First-principles data

Task: estimate the MACE-MPA-0 (machine-learned potential) result for CdSnSTe in R3m, No. 160.
Answer: C44 6.28 GPa, Hill-averaged Poisson ratio 0.394, polycrystalline longitudinal sound velocity 2.663 km/s, vt (polycrystal) 1.113 km/s and ΘD (elastic) 124.8 K

Task: estimate the MEAM (force field) result for AlN in F-43m, No. 216 ((111)-plane biaxial strain: -2%).
Answer: E_strain 10.46 meV/atom and average in-plane stress (tensile positive) -8.314 GPa

Task: estimate the PET-OMat-S (machine-learned potential) result for TaCrP8 in C2 (-2% biaxial strain in the (001) plane).
Answer: average volume per atom 16 Å3/atom

Q: What does MACE-MPA-0 (machine-learned potential) give for Ga5AsSb4 in Imm2, No. 44?
A: The average volume per atom is 29 Å3/atom.

Task: estimate the PBE+D3(BJ) result for Ga2TeSe in P-6m2.
Answer: calculated direct gap Eg,dir 0.184 eV
Measurements on GaTe0.5Se0.5 (alloy, monoclinic, C2/m) find a band gap of 1.8 eV (nanostructure, photoluminescence).

Q: What does vdW-DF-cx give for Pb3CGe2 in Cm, No. 8?
A: The DOS near EF (about ±0.4 eV) is 0.295 states/eV per atom.

Task: estimate the PET-OMAD-S (machine-learned potential) result for HfMoN2 in P4/mmm, No. 123.
Answer: C44 94.61 GPa, Hill-averaged Poisson ratio 0.314, polycrystalline longitudinal sound velocity 6.521 km/s, vt (polycrystal) 3.399 km/s and ΘD (elastic) 515.5 K

Q: What does GFN1-xTB (tight binding) give for Si2GeSn in P3m1, No. 156 ((0001)-plane biaxial strain: -3%)?
A: The average volume per atom is 24 Å3/atom.

Task: estimate the r2SCAN result for NiAuMg2 in P4/mmm (+1% biaxial strain in the (110) plane).
Answer: DOS near EF (about ±0.2 eV) 0.460 states/eV per atom and mean magnitude of the group velocity on the Fermi surface 6.885 10⁵ m/s

Task: estimate the PBE result for LaCo2Zn in P63/mmc, No. 194.
Answer: net magnetization 0.4 μB/atom

Q: What does PBEsol give for InGa2AlSe6 in R3, No. 146 (under biaxial strain of +1.6% in the (0001) plane, other dimensions fixed) (remark: doubtful)?
A: The DOS near EF (about ±0.2 eV) is 0.017 states/eV per atom.

Task: estimate the PBE result for SiO2 in P212121, No. 19 ((100)-plane biaxial strain: -1.5%).
Answer: calculated band gap 5.6 eV
Experiment gives unstrained SiO2 (phase not stated) a band gap of 9.0 eV (300 K).